First-principles data

Crystal & Symmetry & Case & Functional & Remark & Result & measured \\
\hline
ZnGeI2F2 & C2, no. 5 & - & r²SCAN+rVV10 & - & formation energy per atom -1.4 eV atom⁻¹ & - \\
Li2HgO2 & I4/mmm, no. 139 & - & G0W0 with spin-orbit coupling & - & calculated bandgap energy 2.2 eV & - \\
RaGeO3 & C2/c, no. 15 & - & r²SCAN+rVV10 & - & V/N 19 Å³/atom & - \\
Nb2Pd & I4/mmm & - & r²SCAN, for the best-conducting or the mean polarisation & - & lowest plasmon energy for the most conductive or the average polarisation 10.69 eV & - \\
LiLa2TaO6 & R-3 & - & DFT-HSE06 & without LO-TO splitting & highest phonon wavenumber at q = 0 (without LO–TO splitting) 771 cm-1 & - \\
CdCN2 & R-3m, no. 166 & - & r²SCAN+rVV10 & - & formation energy per atom -0.1 eV atom⁻¹ & - \\
SnGeO3 & R-3, no. 148 & - & DFT-r2SCAN & - & ρ_calc 5.15 g/cm3; ΔE vs. competing phases 1 meV per atom; cohesive energy per atom 4.80 eV atom⁻¹ & - \\
Li5OBr3 & Immm, no. 71 & - & DFT-PBEsol & - & ρ_calc 3.33 g/cm3 & - \\
SrZn3 & P63/mmc, no. 194 & - & DFT-PBE & - & calculated bandgap energy 0.0 eV & - \\
LiCd4P3 & R3m, no. 160 & temperature: 300 & PET-OMAD, anharmonic (SCPH), static frequency at 300 K (on a structure that the potential relaxed and DFT didn't) & - & lowest static optical phonon frequency at Γ (SCPH, ML potential, 300 K) 36 cm-1 & - \\
RaCd2As2 & I4/mmm, no. 139 & - & DFT-r2SCAN & - & electron effective mass m* 0.19 m_e & - \\
CaGa2S4 & Fddd & - & DFT-r2SCAN & - & ρ_calc 3.31 g/cm3; ΔE vs. competing phases -36 meV per atom; cohesive energy per atom 4.12 eV atom⁻¹ & - \\
ferroelectric LiTaO3 & - & - & DFT-r2SCAN & - & calculated direct gap Eg^dir 4.39 eV & smallest direct gap = 4.9 eV (298 K) \\
AlB2-type ThAl2 & - & - & r²SCAN+rVV10 & - & V/N 23 Å³/atom & volume = 23.13 Å³/atom (diffraction) \\
FeAlO2(OH)2 & Pm & - & r²SCAN+rVV10 & - & ρ_calc 4.05 g/cm3; ΔE vs. competing phases 48 meV per atom; cohesive energy per atom 5.07 eV atom⁻¹ & - \\
NaCdF3 & R3c, no. 161 & - & r²SCAN+rVV10 & - & formation energy per atom -2.7 eV atom⁻¹ & - \\
Ca2Si2Br & R-3m, no. 166 & - & r²SCAN+rVV10 & - & V/N 23 Å³/atom & - \\
Nb2Se & P4/nmm & - & r²SCAN, from the Fermi surface & - & mean plasma frequency 2.85 eV & - \\
Mo2NH & R-3m, no. 166 & temperature: 300 & PET-OMAD, anharmonic (SCPH), on a structure that the potential relaxed and DFT didn't & - & MLIP-based SCPH lowest static phonon frequency of the superlattice at 300 K 135 cm-1; static ω of the softest cell-doubling phonon (T = 300 K, SCPH, ML potential) 135 cm-1; anharmonicity measure σ^A at 300 K (SCPH, MLIP) 0.27; F_vib(300 K, SCPH, MLIP) 71.0 meV per atom; SCPH stabilisation temperature with a machine-learned force field 0.0 K & - \\
CaBeSiH & P4/nmm, no. 129 & - & DFT-r2SCAN & - & formation energy per atom -0.3 eV atom⁻¹ & - \\
NaCu2S2 & Pnnm & - & r²SCAN+rVV10 & - & magnetization M 0.0 μ_B/atom & - \\
La2GeI2 & R-3m, no. 166 & - & rev-vdW-DF2 & - & magnetization M 0.0 μ_B/atom & - \\
KIO3 & Pna21, no. 33 & - & G0W0 with spin-orbit coupling & - & calculated bandgap energy 5.0 eV & KIO3 (P1): optical gap = 4.02 eV (single crystal, 298 K, optical absorption edge) \\
Li4GaGe3 & P4/mmm, no. 123 & - & DFT-r2SCAN & - & magnetization M 0.0 μ_B/atom & - \\